We ran PBEsol on Ag1 Pd1 Zr4 [#123] (remark: without LO-TO splitting) and found that its top zone-centre optical mode is 225 cm-1.

When 4H-ZnS (-1.2% uniaxial deformation along [11-20]) is calculated with r2SCAN (remark: without LO-TO splitting), the top zone-centre optical mode is 342 cm-1. In experiments on unstrained ZnS (F-43m), the highest zone-centre phonon is 277.5 cm⁻¹ (16 K, Raman scattering).

When Cu1 F4 Mg1 [#14] is calculated with PBEsol (remark: without LO-TO splitting), the top zone-centre optical mode is 528 cm-1.

When SrTiPt2Al [I-4m2] is calculated with PBEsol (remark: without LO-TO splitting), the top zone-centre optical mode is 309 cm-1.

We ran HSE06 on ottemannite (Sn2S3) [#62] (+0.5% uniaxial deformation along [010]) (remark: without LO-TO splitting) and found that its top zone-centre optical mode is 325 cm-1.

We ran PBEsol on Hg2 Mg1 Te3 [#44] (remark: without LO-TO splitting) and found that its top zone-centre optical mode is 244 cm-1.

When Nb5 Pd1 [#65] (ε_biax = +1% in the (010) plane) is calculated with r2SCAN (remark: without LO-TO splitting), the top zone-centre optical mode is 229 cm-1.

When Cd1 Pb1 Se1 Te1 [#156] (pressurized to 4.5 GPa) is calculated with PET-OMat-S+D3(BJ) (machine-learned potential) (remark: without LO-TO splitting), the top zone-centre optical mode is 187 cm-1.

We ran r2SCAN on Co1 Ru2 [#194] (remark: doubtful; without LO-TO splitting) and found that its top zone-centre optical mode is 295 cm-1.

When ordered In0.5Ga0.5Se [#156] (pressurized to 0.5 GPa) is calculated with HSE06+D3 (remark: without LO-TO splitting), the top zone-centre optical mode is 275 cm-1.

We ran rVV10 on Mg2GeZnO4 [Pmm2] (on the lattice of Mg2SnZnO4) (remark: without LO-TO splitting) and found that its top zone-centre optical mode is 543 cm-1.

When Al1 Zr2 [#140] (ε = +4.5% along [100], all other strain components zero) is calculated with MACE-MPA-0 (machine-learned potential) (remark: without LO-TO splitting), the top zone-centre optical mode is 228 cm-1.

When ordered Cs2Si0.5Ge0.5S3 [#8] (pressurized to 4 GPa) is calculated with r2SCAN (remark: without LO-TO splitting), the top zone-centre optical mode is 605 cm-1.

When Ge2 Pb1 [#141] is calculated with PBEsol (remark: without LO-TO splitting), the top zone-centre optical mode is 226 cm-1.

We ran r2SCAN on Fe1 Ni5 [#65] (remark: without LO-TO splitting) and found that its top zone-centre optical mode is 289 cm-1.

When H4 I3 N1 Sn1 [#146] (lattice fixed to that of H4SnNBr3) is calculated with MACE-MPA-0 (machine-learned potential) (remark: without LO-TO splitting), the top zone-centre optical mode is 3199 cm-1.

We ran r2SCAN on AlHfTaO6 [P42nm] (remark: without LO-TO splitting) and found that its top zone-centre optical mode is 851 cm-1.

We ran MACE-MPA-0 (machine-learned potential) on Co1 Sn2 Y1 [#63] (remark: without LO-TO splitting) and found that its top zone-centre optical mode is 193 cm-1.

We ran r2SCAN on Br2 Cl1 In1 Sr1 [#11] (ε_biax = +1.2% in the (001) plane) (remark: without LO-TO splitting) and found that its top zone-centre optical mode is 181 cm-1.

We ran r2SCAN on Cu2CdSnSTe3 [Cm] (at 1 GPa) (remark: without LO-TO splitting) and found that its top zone-centre optical mode is 296 cm-1.

We ran r2SCAN on Al3 Ga2 In1 Sb6 [#156] ((11-20) biaxial strain, ε∥ = +2%, ε⊥ = 0) (remark: without LO-TO splitting) and found that its top zone-centre optical mode is 313 cm-1.

We ran r2SCAN on Al1 O3 Sc1 [#11] (ε_biax = -1.5% in the (100) plane) (remark: without LO-TO splitting) and found that its top zone-centre optical mode is 823 cm-1.

We ran r2SCAN on B2 Ca1 O3 S3 Zr1 [#1] (remark: without LO-TO splitting) and found that its top zone-centre optical mode is 1263 cm-1.

We ran HISS on C6 Si5 Ti1 [#156] (remark: without LO-TO splitting) and found that its top zone-centre optical mode is 969 cm-1.